First-principles data

Task: estimate the DFT (r2SCAN) result for Mg2Ni4SnSb [P4/mmm].
Answer: elastic shear modulus 51 GPa and Young's modulus of elasticity 135 GPa

Q: What does DFT (r2SCAN) give for rocksaline MgMoN2?
A: The cell volume per atom is 9.6 Å3/atom.
In experiments on it, the volume is 9.68 Å³/atom (298 K, diffraction).

Task: estimate the DFT (r2SCAN) result for NaGeSi2As3 [P6_3].
Answer: energy above the convex hull of competing phases 198 meV per atom

Q: What does r²SCANh give for NiPd3O8 [R-3m]?
A: The theoretical energy band gap is 2.51 eV.